Computed values

- ordered Zr0.5Ti0.5Si, slab model of the (100) surface, about 7 Å thick (on the ordered crystal's own axes): DFT (PBEsol) cell length a 5.140 Å, lattice parameter b 6.697 Å, average nearest-neighbor distance ⟨dNN⟩ 2.491 Å, thickness between the outermost atoms 5.713 Å
- Ga5AsSb4 [Imm2]: DFT (PBE) formation energy from the elements -0.19 eV/atom
- 2H-WS2 [P6_3/mmc], neutral S vacancy, 24-atom cell: PBE0@PBE (remark: doubtful: the step to a band edge, which was taken from another method's bands, may not hold here) calculated largest Eg near the Fermi energy 1.635 eV, calculated energy separation between the highest filled and lowest empty states 1.635 eV [lab value: undoped WS2 (layer-type, P63/mmc): band gap = 1.35 eV]
- InAu3O2 (0001) surface [R-3m], 13.5 Å film: DFT (PBEsol) average nearest-neighbor distance ⟨dNN⟩ 2.080 Å, extent of the slab's atomic coordinates along the surface normal 11.44 Å, shortest interatomic distance 2.011 Å
- BaSr3BiSb [Imm2]: DFT (PBEsol) mean Sr–neighbor distance (5 nearest neighbors) 3.559 Å
- Si4C3Sn [P3m1]: GFN1-xTB (tight binding) elastic constant C33 281.7 GPa, elastic constant C44 52.12 GPa, highest Gamma-point phonon wavenumber of the calculated cell 795.5 cm^-1
- SnSb2Te4 [R-3m], sheet, 1 layer: rVV10 electron affinity (EA) 4.39 eV
- Rh3IrO8 [C2/m]: optB88-vdW N(E) within ~0.4 eV of EF 0.550 states/eV per atom
- alpha-cristobalite SiO2 [P41212], (001) surface, 7.1 Å film: DFT (PBE) E_vac − E_VBM 8.14 eV [lab value: SiO2 (amorphous): ionisation energy = 9.4 eV]
- B20-type MnGe (001) surface, 7.1 Å film: DFT (PBEsol) N(E) within ~0.2 eV of EF 0.703 states/eV per atom, spin polarization near EF -13.01 %, largest on-site spin moment 3.141 Bohr magnetons
- Sc4In2GaAlN8 [Cm]: WC energy of mixing ΔE_mix (reference states: Sc4In3AlN8 and Sc4Ga3AlN8, both in space group Cm) 5.741 meV per atom
- Cd4Hg2S5Te [P1], neutral Cd vacancy (site 1 of 4), 24-atom cell, from the pure elements: DFT (PBE) defect formation enthalpy ΔHf 3.37 eV
- FeB-type TiSi [Pnma], V substituting for Ti, 25% V: r2SCAN meta-GGA N(E) within ~0.4 eV of EF 0.483 states/eV per atom
- BiSb3Se2S2Te2, sheet: HSEsol (remark: doubtful: it includes the strain energy of another functional's geometry) mixing energy relative to isostructural BiSb3Se4Te2 and BiSb3S4Te2 sheets 8.631 meV per atom
- Cd2HgS2Te [P3m1]: r2SCAN meta-GGA cell length a 4.321 Å, cell length c 10.63 Å, density 5.961 g cm⁻³, average nearest-neighbor distance ⟨dNN⟩ 2.601 Å, shortest interatomic distance 2.550 Å
- AuSn2 [Pbca], (100) surface, 3.5 Å film: DFT (PBE) WF 4.37 eV
- SnS2 [Fd-3m], (001) surface, 13.2 Å film: PBE0@PBE E_vac − E_VBM 7.03 eV [lab value: SnS2 (2H polytype, hexagonal layered, P-3m1): ionisation energy = 6.44 eV (single crystal, (001) face, 300 K, XPS valence band and secondary electron cut-off)]
- CaNi2P2 [I4/mmm]: revTPSS N(E) within ~0.4 eV of EF 0.466 states/eV per atom
- RuCuAl4 (100) surface [I422], 11.9 Å film: DFT (PBEsol) surface formation energy 1.84 J m⁻²
- YIn3N4 [Pmmm], Pb replacing In (site 1 of 2), 16.7% Pb: RPBE (remark: doubtful: the average over energy may be far from the value at the Fermi level itself, and can even change the other way) N(E) within ~0.4 eV of EF 0.176 states/eV per atom
- LiC6 [Cmmm], B substituting for C, 1 in 24: PBE+D3 (remark: doubtful: it includes the strain energy of another functional's geometry) energy of substitution -0.96 eV
- Ni2InSb (100) surface [Pmn2_1], 3.8 Å film: SevenNet-0 (machine-learned potential) surface formation energy 0.76 J m⁻²
- ordered GaP0.5As0.5 [Cm], neutral P vacancy, under -0.75% of biaxial strain in the (11-20) plane ({110} on the underlying cubic axes), 36-atom cell: DFT (PBEsol) average outward relaxation of the first-neighbor shell around the defect -0.234 Å, maximum host-atom displacement 0.760 Å
- V2WMoS8 [Pmm2]: PBE+D3(BJ) (remark: doubtful: the average over energy may be far from the value at the Fermi level itself, and can even change the other way) N(E) within ~0.4 eV of EF 0.458 states/eV per atom